We ran PBE+D3(BJ) on trigonal tellurium [#154] (uniaxial [112̄0] strain of +1.6%, laterally clamped) and found that its mean nearest-neighbour distance is 2.912 Å, its minimum distance from Te to its nearest neighbors is 2.912 Å and its longest center-to-vertex distance in the Te coordination polyhedron is 2.917 Å. We ran GGA-PBEsol on RuCoSi₂Sb₂ [#160] ((0001) plane strained biaxially by +1%, remaining dimensions unchanged) and found that its theoretical band gap Eg is 0.00 eV. When WAl₃N₄ [#187] (using the WMo₃N₄ cell parameters) is calculated with GGA-PBE, the mean nearest-neighbour distance is 2.069 Å and the ⟨d⟩ from the Al site to its 6 NNs is 2.216 Å. We ran r²SCAN on FeCoCu [P3m1] and found that its density of states N(E) averaged over approximately EF ± 0.2 eV is 0.998 states/eV per atom, its ⟨vF⟩ is 2.714 10⁵ m/s, its spin polarization near the Fermi level is -72.96 % and its largest on-site spin moment is 2.695 μ_B. We ran PBE+U on Na₂PdMnF₇ [#74] and found that its formation energy is -2.51 eV per atom. When β-titanium is calculated with r²SCAN, the density of states N(E) averaged over approximately EF ± 0.2 eV is 2.223 states/eV per atom and the ⟨vF⟩ is 3.026 10⁵ m/s. We ran LDA on Ga₂S₃ (gallium(III) sulfide) [#164] and found that its incompressibility is 50 GPa. When Ga2S3 (Cc) is measured, the bulk modulus is 47 GPa (powder, high-pressure X-ray diffraction). We ran GFN1-xTB (tight binding) on GaAl₆PAs₆ [#44] (under +3% shear between [010] and [100]) and found that its energy relative to the unstrained structure is 1.190 meV/atom and its shear stress component is 0.583 GPa. When ordered Ga₀.₅Al₀.₅P [#160] is calculated with GGA-PBEsol, the volume per atom is 20.3 Å³/atom. We ran r²SCAN+rVV10 on NbTiGe₂ [#47] and found that its density of states N(E) averaged over approximately EF ± 0.4 eV is 0.529 states/eV per atom. When Al5P4As [I-4] (-1.2% uniaxial strain along [001]) is calculated with GGA-PBEsol, the theoretical band gap Eg is 1.31 eV. When ordered Hf₀.₂₅Zr₀.₂₅Ti₀.₅Si [#6] is calculated with PET-OMAD-S (machine-learned potential), the min. optical phonon freq. at Γ (imag. as negative) is 125.7 cm-1.